First-principles data

Crystal & Space group & Case & Method & Remark & Result & lab value \\
\hline
La$_{6}$MgCo$_{2}$ & Immm & (1 1 0) face, NM calculation & r2SCAN & - & electron work function 2.98 eV & - \\
BaTiN2 & P4/nmm & - & the study of doping limits (r²SCAN, against HSE06's band edges) & - & depth of the n-type pinning level below the bottom of the conduction band -1.03 eV; p-type pinning level E$_{pin}$ − E$_{VBM}$ 0.40 eV; doping limit (lesser of n-type and p-type) -1.03 eV & - \\
Tl$_{2}$ZnTe$_{2}$ & C2/c & - & r²SCAN+rVV10 & - & volume per atom 32.2 Å³/atom & - \\
Ni$_{7}$InS$_{16}$ & R$\bar{3}$ & - & r2SCAN & - & modulus of elasticity in shear 59 GPa; Young's modulus of elasticity 146 GPa & - \\
Au$_{2}$Cd$_{3}$ & R$\bar{3}$m & (01$\bar{1}$5) face & r2SCAN & - & specific surface energy 0.70 J m-2 & - \\
ZnSO$_{4}$ & F$\bar{4}$3m & - & r²SCAN+U, scaled to measurement & - & r2SCAN+U-derived photon energy of Mn(II) emission 2.71 eV & - \\
Mn$_{3}$Fe & Pmmm & (0 1 2) face & r2SCAN & - & specific surface energy 1.92 J m-2 & - \\
CaHoGaO$_{4}$ & Pnma & - & HSE06 & 4f levels left out & calculated direct gap E$_{g}$^dir 5.31 eV & - \\
PdHfTe$_{2}$ & P2$_{1}$/c & - & r²SCAN+rVV10 & - & calculated direct gap E$_{g}$^dir 0.14 eV & - \\
AgCu$_{8}$B$_{8}$C$_{31}$N$_{32}$ & Cm & - & r2SCAN & - & calculated energy gap 0.65 eV & - \\
K$_{3}$SbS$_{3}$ & P2$_{1}$3 & - & r²SCAN+rVV10 & - & volume per atom 29.5 Å³/atom & - \\
ScHf$_{5}$N$_{5}$ & C2/m & - & r²SCAN+rVV10 & - & elongation ratio of the Wulff shape 1.01; equilibrium morphology flatness 1.02; area fraction of the dominant facet family in the Wulff shape 32 %; average surface energy of the equilibrium crystal shape 2.04 J m-2; nanoparticle formation energy (size 5 nm) -1.665 eV/atom; degree of sphericity of the equilibrium crystal habit 0.83 & - \\
Gd$_{8}$Al$_{7}$SiO$_{24}$ & P$\bar{1}$ & (2 0 $\bar{3}$) face & r2SCAN & - & electron work function 2.46 eV & - \\
Zr3Ge & I-4 & - & r2SCAN & - & net spin moment 0.00 μ_B/atom & - \\
Ag$_{3}$TeS & P2$_{1}$/c & - & r²SCAN+rVV10 & - & volume per atom 21.2 Å³/atom & - \\
TlAc3O6 & Cmc21 & - & r2SCAN & - & volume per atom 18.4 Å³/atom & - \\
Be4Te3Se & P-4m2 & P on Se's site & a hydrogen-like model (on r²SCAN's band mass) & a hydrogen-like estimate & defect acceptor level above the valence band edge 0.10 eV; depth of the deepest CTL from the closest band edge 0.10 eV & - \\
ZrCr$_{5}$P$_{3}$ & P2$_{1}$/m & - & r2SCAN & - & density ρ 6.08 g/cm³; E$_{hull}$ (compound itself excluded from the hull) 9 meV/atom; cohesive energy E$_{c}$ 4.31 eV/atom; density of states at the Fermi level 0.64 per eV per atom & - \\
NpRu$_{6}$Ga$_{5}$ & Cmmm & - & r2SCAN & - & max. atomic moment 2.35 μ_B; magnetic polarization J 0.09 T; Fermi-level spin polarization magnitude 26 %; min(E$_{non}$-FM) − E$_{FM}$ 12 meV per magnetic atom & - \\
Sc$_{4}$ZrN$_{4}$ & I4/m & - & PBEsol & - & modulus of elasticity in shear 127 GPa; Young's modulus of elasticity 308 GPa & - \\
Pt$_{7}$SnSi$_{2}$ & I4/mmm & - & r2SCAN & - & B$_{0}$ 223 GPa & - \\
Zr$_{2}$As$_{3}$Se & P4mm & - & r2SCAN & - & calculated energy gap 0.00 eV & - \\
β-Zn$_{2}$V$_{2}$O$_{7}$ & - & vanadium-site Si (Si$_\text{V}$) & r²SCAN, against HSE06's band edges & - & donor ionisation energy (E$_{C}$ − E$_{D}$) 2.89 eV; depth of the deepest CTL from the closest band edge 0.73 eV; defect acceptor level above the valence band edge 0.73 eV & - \\
HfTe$_{2}$ & P$\bar{3}$m1 & scheme: MBD-FI, parts: layers & the tool for HSE06 with many-body dispersion & - & exfoliation energy per unit area from dispersion-uncorrected HSE06 -1.6 meV Å⁻² & - \\
Zr5N & C2/c & no spin & r2SCAN & - & volume per atom 20.1 Å³/atom & - \\
stillwellite-type PrGeBO5 & P31 & - & HSE06 & 4f levels left out & calculated energy gap 6.06 eV & - \\
Ni$_{3}$O(OH)$_{4}$ & P$\bar{3}$m1 & start: r²SCAN & DFT (r²SCAN) & - & energy gap E$_{g}$ of the r²SCAN calculation used as input to G₀W₀ 2.87 eV & - \\
Zn$_{15}$PbGe$_{16}$As$_{8}$P$_{24}$ & P1 & (0 1 0) face & r2SCAN & may be polar & specific surface energy 0.83 J m-2 & - \\
FeVO$_{4}$ & Cmcm & - & r2SCAN & - & volume per atom 11.8 Å³/atom & volume = 11.86 Å³/atom (diffraction) \\
ScBO3 & C2/c & (010) surface & r2SCAN & - & specific surface energy 0.85 J m-2 & - \\
ordered Mg$_{0.75}$Cd$_{0.25}$Te & P$\bar{4}$3m & NM calculation & r²SCAN+rVV10 & - & density ρ 4.29 g/cm³; cohesive energy E$_{c}$ 3.00 eV/atom & - \\
Ni2HfSi & P63/mmc & - & r2SCAN & the magnetic order is undecided & max. atomic moment 0.08 μ_B; magnetic polarization J 0.04 T; min(E$_{non}$-FM) − E$_{FM}$ 0.0 meV per magnetic atom & - \\